CoMn2F6 (C2/m) was studied in r²SCAN+U, where its largest atomic moment equals 4.27 μB, its magnetisation equals 0.77 T and its lead of parallel spins over the best other order equals -14 meV per magnetic atom.

BeMnCl4 (Pc) was studied in r²SCAN+U, where its largest atomic moment equals 4.37 μB, its magnetisation equals 0.00 T and its lead of parallel spins over the best other order equals -1 meV per magnetic atom.

Within HSE06, Li2MoN2 (P-3m1) is found to have a largest atomic moment of 0.17 μB and a magnetisation of 0.09 T.

Within r²SCANh, cubic perovskite strontium ferrate(IV) is found to have a largest atomic moment of 3.41 μB, a magnetisation of 0.83 T and a lead of parallel spins over the best other order of 92 meV per magnetic atom. When SrFeO3 (Pm-3m) is measured, the ordered moment is 2.7 μB (perovskite, for Fe, 77 K, helical spin structure) and the saturation moment per atom is 0.7 μB (in a saturating field, 4 K, pulsed-field magnetization along [111]).

Cr3Pt (Cmcm) was studied in r2SCAN, where its largest atomic moment equals 3.05 μB, its magnetisation equals 0.72 T, its size of the spin polarisation at Fermi level equals 24 % and its lead of parallel spins over the best other order equals -455 meV per magnetic atom.

Within r2SCAN, ZrReMn (Imma) is found to have a largest atomic moment of 2.83 μB, a magnetisation of 0.00 T, a size of the spin polarisation at Fermi level of 0.0 % and a lead of parallel spins over the best other order of -26 meV per magnetic atom.

Within r2SCAN, V2O3(OH) (Pm) is found to have a largest atomic moment of 1.24 μB, a magnetisation of 0.56 T, a size of the spin polarisation at Fermi level of 100 % and a lead of parallel spins over the best other order of 64 meV per magnetic atom.

ferrous tantalate (Fddd) was studied in PBE, where its largest atomic moment equals 3.33 μB, its magnetisation equals 0.40 T, its size of the spin polarisation at Fermi level equals 100 % and its lead of parallel spins over the best other order equals 0.0 meV per magnetic atom. Experiment gives FeTa2O6 (P42/mnm) an ordered moment of 4.08 μB (for Fe).

Gd3Au2In (P-3m1) was studied in r2SCAN, where its largest atomic moment equals 7.28 μB, its magnetisation equals 0.00 T, its size of the spin polarisation at Fermi level equals 0.0 % and its lead of parallel spins over the best other order equals -5 meV per magnetic atom.

CsMo3Te6 (P2_1/m) was studied in r²SCAN+rVV10 (remark: the magnetic order is undecided), where its largest atomic moment equals 0.16 μB, its magnetisation equals 0.01 T, its size of the spin polarisation at Fermi level equals 29 % and its lead of parallel spins over the best other order equals 0.0 meV per magnetic atom.

Within PBEsol, HgFe2Se2 (I4/mmm) is found to have a largest atomic moment of 1.12 μB, a magnetisation of 0.00 T, a size of the spin polarisation at Fermi level of 0.0 % and a lead of parallel spins over the best other order of -29 meV per magnetic atom.

Within r2SCAN, Rb2TcF6 (P-3m1) is found to have a largest atomic moment of 1.73 μB, a magnetisation of 0.00 T and a lead of parallel spins over the best other order of -1 meV per magnetic atom.

U2Ni3Si6 (Cmmm) was studied in r2SCAN, where its largest atomic moment equals 2.20 μB, its magnetisation equals 0.00 T, its size of the spin polarisation at Fermi level equals 0.0 % and its lead of parallel spins over the best other order equals -60 meV per magnetic atom.

Within r2SCAN, Mn2CoSb (Cmcm) (remark: the magnetic order is undecided) is found to have a largest atomic moment of 3.74 μB, a magnetisation of 1.79 T, a size of the spin polarisation at Fermi level of 49 % and a lead of parallel spins over the best other order of 1 meV per magnetic atom. In the lab, Mn2CoSb (F-43m) shows a saturation moment per atom of 0.98 μB (polycrystal, 5 K, SQUID).

KCo2F7 (I4/mmm) was studied in r²SCAN+U, where its largest atomic moment equals 2.94 μB, its magnetisation equals 0.00 T and its lead of parallel spins over the best other order equals -113 meV per magnetic atom.

Within r²SCAN+U, MnBrCl2 (Immm) is found to have a largest atomic moment of 4.07 μB, a magnetisation of 0.00 T, a size of the spin polarisation at Fermi level of 0.0 % and a lead of parallel spins over the best other order of -37 meV per magnetic atom.

Nb6Mn16Si7 (Fm-3m) was studied in r2SCAN, where its largest atomic moment equals 2.84 μB, its magnetisation equals 0.14 T, its size of the spin polarisation at Fermi level equals 20 % and its lead of parallel spins over the best other order equals -20 meV per magnetic atom.

Within r2SCAN, MnRhH3 (R-3c) is found to have a largest atomic moment of 3.78 μB, a magnetisation of 0.00 T, a size of the spin polarisation at Fermi level of 0.0 % and a lead of parallel spins over the best other order of -77 meV per magnetic atom.

Within PBE, Mn2RuPt (Fm-3m) is found to have a largest atomic moment of 3.43 μB, a magnetisation of 0.00 T, a size of the spin polarisation at Fermi level of 0.0 % and a lead of parallel spins over the best other order of -74 meV per magnetic atom.

Within r²SCAN+U, Y2CoRuO6 (P2_1/c) is found to have a largest atomic moment of 2.57 μB, a magnetisation of 0.00 T and a lead of parallel spins over the best other order of -30 meV per magnetic atom. In experiments on it, the ordered moment is 1.71 μB (for Co).

Within r²SCAN+U, Rb2VOCl4 (P4mm) (remark: the magnetic order is undecided) is found to have a largest atomic moment of 0.72 μB, a magnetisation of 0.05 T and a lead of parallel spins over the best other order of 0.0 meV per magnetic atom.

Within r2SCAN, CePt4Be4 (P42/nmc) (remark: the magnetic order is undecided) is found to have a largest atomic moment of 0.91 μB, a magnetisation of 0.00 T, a size of the spin polarisation at Fermi level of 0.0 % and a lead of parallel spins over the best other order of -3 meV per magnetic atom.

Within r2SCAN, Sr2MnO3F (P4/nmm) is found to have a largest atomic moment of 3.05 μB, a magnetisation of 0.00 T and a lead of parallel spins over the best other order of -18 meV per magnetic atom.

Mn4Mo3O13 (P-43m) was studied in r²SCAN+U, where its largest atomic moment equals 4.02 μB, its magnetisation equals 0.00 T and its lead of parallel spins over the best other order equals -12.1 meV per magnetic atom.